First-principles data

| compound | symmetry | system | expt. | theory | remark | result |
|---|---|---|---|---|---|---|
| gamma-GeSe₄Sr₂ | - | -2.25% biaxial strain parallel to (001) | unstrained GeSe4Sr2 (Ama2): band gap 2.0 eV (optical) | HSE | - | calculated minimum direct band gap 2.596 eV |
| Ba2AuP | Fm-3m | - | - | M06-HF | - | calculated minimum direct band gap 5.047 eV |
| monoclinic AlNaSe₂ | No. 15 | +1.6% biaxial strain in (001), no Poisson relaxation | - | r²SCAN | without LO-TO splitting | ω_max(Γ) 420 1/cm |
| tetragonal Al₂BaCd₂ | No. 139 | - | - | GGA-PBEsol | - | elastic constant C33 75.46 GPa; elastic constant C44 23.96 GPa; Drude ħω_p (rms average over x, y and z) 5.354 eV; ħω_p,ab 5.747 eV; ħω_p,c 4.465 eV; directionally averaged resistivity–mean free path product 14.16 10⁻¹⁶ Ω m² |
| hexagonal AuFeP₂Sr₂ | No. 187 | - | - | HSE | not the ground state; doubtful | heat of formation -0.78 eV per atom |
| tetragonal Ag₂PbS₄Zn | No. 82 | -1.5% biaxial strain parallel to (001) | - | r²SCAN | - | average volume per atom 23.5 Å3/atom |
| hexagonal MoN | No. 194 | uniaxially strained by +0.5% along [0001] | unstrained MoN (P63mc): volume 10.01 Å³/atom (diffraction) | HSE12s | - | average volume per atom 9.7 Å3/atom |
| trigonal C₃VZr₂ | No. 164 | - | - | HSE | - | calculated electronic band gap 0.00 eV |
| tetragonal Al₄As₂NSb | No. 82 | - | - | HSE | - | calculated minimum direct band gap 0.819 eV |
| rhombohedral Hg₆MgTe₇ | No. 160 | uniaxially strained by -0.8% along [0001] | - | r²SCAN | - | strain-induced change in total energy 0.372 meV/atom; applied uniaxial stress (σ > 0 for tension) -0.412 GPa |
| tetragonal Mg₂Mn₂Ti | No. 139 | - | - | optB88-vdW | doubtful | net spin moment 0.92 μ_B/atom |
| rhombohedral Al₂CuGa₃O₈ | No. 160 | - | - | MACE-MPA-0 (machine-learned potential) | - | heat of formation -2.15 eV per atom |
| scheelite-type O₄PbW | No. 88 | - | highest zone-centre phonon 906 cm⁻¹ (scheelite, 300 K, Raman scattering) | HSE | without LO-TO splitting | ω_max(Γ) 943 1/cm |
| hexagonal NiPSr | No. 187 | lattice fixed to that of SrPtP | - | HSE | - | calculated electronic band gap 0.00 eV |
| trigonal Rh₃SbZn₂ | No. 164 | - | - | PET-OMat-S (machine-learned potential) | - | heat of formation -0.43 eV per atom |
| thortveitite-type In2Ge2O7 | C2/m | +0.5% biaxial strain in the (001) plane | unstrained In2Ge2O7 (C2/m): band gap 4.43 eV | r2SCAN0 | - | calculated minimum direct band gap 4.964 eV |